Computed values

Calculations on tetragonal AgCd₂AlTe₄ [I4̄2m] (4.5 GPa) with DFT-r2SCAN (remark: without LO-TO splitting) yield a maximum zone-center phonon frequency (no LO-TO splitting) of 334 1/cm.

With DFT-r2SCAN, we obtain for SnGe7C2 [I-4m2] (+1% biaxial strain in the (100) plane) (remark: without LO-TO splitting) a maximum zone-center phonon frequency (no LO-TO splitting) of 507 1/cm.

With DFT-HSE06, we obtain for rhombohedral Ti₂N [R3̄m] (remark: without LO-TO splitting) a maximum zone-center phonon frequency (no LO-TO splitting) of 638 1/cm.

Calculations on monoclinic Cd₂Ge₂AsP₃ [C2] with DFT-r2SCAN (remark: without LO-TO splitting) yield a maximum zone-center phonon frequency (no LO-TO splitting) of 374 1/cm.

With MACE-MPA-0 (machine-learned potential), we obtain for trigonal Li₂NaTa₃O₉ [P3̄m1] (remark: without LO-TO splitting) a maximum zone-center phonon frequency (no LO-TO splitting) of 979 1/cm.

Calculations on cubic NiIr₃ [Pm3̄m] with DFT-HSE06 (remark: doubtful; without LO-TO splitting) yield a maximum zone-center phonon frequency (no LO-TO splitting) of 215 1/cm.

Calculations on trigonal Mg₂Hg₂SSe₃ [P3m1] with DFT-r2SCAN (remark: without LO-TO splitting) yield a maximum zone-center phonon frequency (no LO-TO splitting) of 347 1/cm.

Calculations on trigonal SrMgZn₂Ge₂ [P3̄m1] with DFT-r2SCAN (remark: without LO-TO splitting) yield a maximum zone-center phonon frequency (no LO-TO splitting) of 228 1/cm.

Calculations on trigonal Ta₂Si [P3̄m1] (ε_biax = -2% in the (101̄0) plane) with DFT-r2SCAN (remark: without LO-TO splitting) yield a maximum zone-center phonon frequency (no LO-TO splitting) of 438 1/cm.

Calculations on cubic Mn₈N [Fm3̄m] with MACE-MPA-0 (machine-learned potential) (remark: without LO-TO splitting) yield a maximum zone-center phonon frequency (no LO-TO splitting) of 544 1/cm.

Calculations on alpha-O (6 GPa) with r²SCAN+D3(BJ) (remark: without LO-TO splitting) yield a maximum zone-center phonon frequency (no LO-TO splitting) of 1633 1/cm.

When InN (F-43m) is measured, the highest zone-centre phonon is 457 cm⁻¹ (film, Raman scattering). Calculations on B1 InN (uniaxial strain ε = +3% along [110]) with DFT-HSE06 (remark: without LO-TO splitting) yield a maximum zone-center phonon frequency (no LO-TO splitting) of 337 1/cm.

Calculations on monoclinic BaSrY₂Se₆ [Cm] with MACE-MPA-0+D3(BJ) (machine-learned potential) (remark: doubtful: it relaxed to a cell whose proportions differ from the given one's by over 8%; without LO-TO splitting) yield a maximum zone-center phonon frequency (no LO-TO splitting) of 232 1/cm.

Calculations on rhombohedral Ti₂WB₆ [R3̄m] with PET-OMat-S (machine-learned potential) (remark: without LO-TO splitting) yield a maximum zone-center phonon frequency (no LO-TO splitting) of 883 1/cm.

Calculations on orthorhombic CdZnSSe [Pmm2] with DFT-r2SCAN (remark: without LO-TO splitting) yield a maximum zone-center phonon frequency (no LO-TO splitting) of 269 1/cm.

Calculations on tetragonal Mg₂Rh₄GaSi [P4/mmm] with MACE-MPA-0 (machine-learned potential) (remark: without LO-TO splitting) yield a maximum zone-center phonon frequency (no LO-TO splitting) of 338 1/cm.

With DFT-PBEsol, we obtain for orthorhombic LaYAuGe [Amm2] (remark: without LO-TO splitting) a maximum zone-center phonon frequency (no LO-TO splitting) of 171 1/cm.

With DFT-PBEsol, we obtain for trigonal MgZn₃S₂Se₂ [P3m1] (remark: without LO-TO splitting) a maximum zone-center phonon frequency (no LO-TO splitting) of 352 1/cm.

Calculations on trigonal LiRuF₆ [P312] ((0001) biaxial strain, ε∥ = +2.4%, ε⊥ = 0) with DFT-r2SCAN (remark: without LO-TO splitting) yield a maximum zone-center phonon frequency (no LO-TO splitting) of 648 1/cm.

Calculations on rhombohedral NaZr₂BiTe₂ [R3̄m] (4.5 GPa) with DFT-HSE06 (remark: without LO-TO splitting) yield a maximum zone-center phonon frequency (no LO-TO splitting) of 216 1/cm.

With PET-OMat-S (machine-learned potential), we obtain for K2MoF5 [P4/mmm] (remark: not the ground state; without LO-TO splitting) a maximum zone-center phonon frequency (no LO-TO splitting) of 587 1/cm.

Calculations on tetragonal TaRh₂Cu [P4/mmm] with PET-OMat-S (machine-learned potential) (remark: without LO-TO splitting) yield a maximum zone-center phonon frequency (no LO-TO splitting) of 221 1/cm.

With DFT (LDA), we obtain for tetragonal IrAgCu₂ [P4/mmm] (remark: without LO-TO splitting) a maximum zone-center phonon frequency (no LO-TO splitting) of 257 1/cm.

Calculations on trigonal WRe₂S₅Te [P3m1] with rVV10 (remark: without LO-TO splitting) yield a maximum zone-center phonon frequency (no LO-TO splitting) of 405 1/cm.